Calculated properties

* H8N2ClF (F-43m), at 2.5 GPa: BEEF-vdW cell volume per atom 7.8 Å3/atom
* trigonal Mg2Ga2S5 (P-3m1, no. 164), +2% equibiaxial strain in (0001): BEEF-vdW cell volume per atom 21.9 Å3/atom
* cubic barium zirconium oxide (Pm-3m, no. 221), -2% equibiaxial strain in (110): SevenNet-l3i5+D3(BJ) (machine-learned potential) cell volume per atom 14.8 Å3/atom [experimental value: unstrained BaZrO3 (Pm-3m): volume 14.73 Å³/atom (diffraction)]
* tetragonal Cr4Ga (I4/m, no. 87): HSEsol+SOC cell volume per atom 11.4 Å3/atom
* cubic Ti3Ru (Fm-3m, no. 225), at 7.5 gigapascals: r²SCAN cell volume per atom 15.1 Å3/atom
* monoclinic Ca2Sc3O6 (C2/m, no. 12): HSE cell volume per atom 12.8 Å3/atom
* monoclinic Sc3Ni4Zn2 (C2/m, no. 12): MACE-MPA-0 (machine-learned potential) cell volume per atom 15.0 Å3/atom
* MnGe (Pm-3m): SCAN cell volume per atom 15.5 Å3/atom
* chalcostibite copper antimony disulphide: HSE cell volume per atom 21.0 Å3/atom [experimental value: volume 20.69 Å³/atom (diffraction)]
* monoclinic NbTa4PtAl2 (Pm, no. 6): GGA-PBEsol cell volume per atom 16.6 Å3/atom
* rhombohedral InGa3Sb3As (R3m, no. 160), -2% [11-20] uniaxial strain: vdW-DF2 cell volume per atom 32.5 Å3/atom
* B19 MoRh, +1.2% [100] uniaxial strain: GGA-PBEsol cell volume per atom 14.4 Å3/atom
* tetragonal YZr2N3 (I4/mmm, no. 139): GGA-PBEsol cell volume per atom 12.5 Å3/atom
* CaAg6Si2 (P4/mmm): HSE cell volume per atom 18.7 Å3/atom
* MgScPt4Ga2 (Amm2): MACE-MPA-0 (machine-learned potential) cell volume per atom 16.7 Å3/atom
* tetragonal Ca2MgGeN (P4/mmm, no. 123): GGA-PBEsol cell volume per atom 19.4 Å3/atom
* cubic TiCuPtAl (F-43m, no. 216): GGA-PBEsol cell volume per atom 14.1 Å3/atom
* Ba2NiAs2 (I4/mmm): PET-OMat-S (machine-learned potential) cell volume per atom 34.0 Å3/atom
* tetragonal PbGeAs2 (I-42d, no. 122): LDA cell volume per atom 24.5 Å3/atom
* Nb7Ge (I4/mmm), -1.5% uniaxial strain along [110]: PET-OMat-S (machine-learned potential) cell volume per atom 18.0 Å3/atom
* tetragonal hafnium(IV) oxide, +1.6% [110] uniaxial strain: HSE cell volume per atom 11.0 Å3/atom [experimental value: unstrained HfO2 (P21/c): volume 11.53 Å³/atom (diffraction)]
* MgS2 (R-3m): GGA-PBEsol cell volume per atom 20.2 Å3/atom
* C4H8N2OS (P21/c), at 4 GPa: LDA cell volume per atom 7.3 Å3/atom [experimental value: C4H8N2OS (P21/c) at ambient pressure: volume 10.29 Å³/atom (298 K, diffraction)]
* orthorhombic ZrAu3 (Pmmn, no. 59), +3% equibiaxial strain in (010): r2SCAN+SOC cell volume per atom 18.5 Å3/atom
* hexagonal ScIrAl (P-62m, no. 189): LDA cell volume per atom 16.4 Å3/atom
* orthorhombic PbZn3SeTe3 (Amm2, no. 38): PET-OMat-S (machine-learned potential) cell volume per atom 31.6 Å3/atom
* UAg2Si2 (P4/nmm): GGA-PBEsol cell volume per atom 18.1 Å3/atom
* tetragonal Li4UO5 (I4/m, no. 87): r²SCAN cell volume per atom 9.9 Å3/atom
* orthorhombic trifluorophosphine sulfide (Pmn21, no. 31): HSE06+D3 cell volume per atom 19.9 Å3/atom
* Ga7As6Sb (R3m): GGA-PBEsol cell volume per atom 23.5 Å3/atom
* monoclinic WVSiGe3 (C2, no. 5): GGA-PBEsol cell volume per atom 14.4 Å3/atom
* YbNi2O4 (C2/m): PET-OMat-S (machine-learned potential) cell volume per atom 12.1 Å3/atom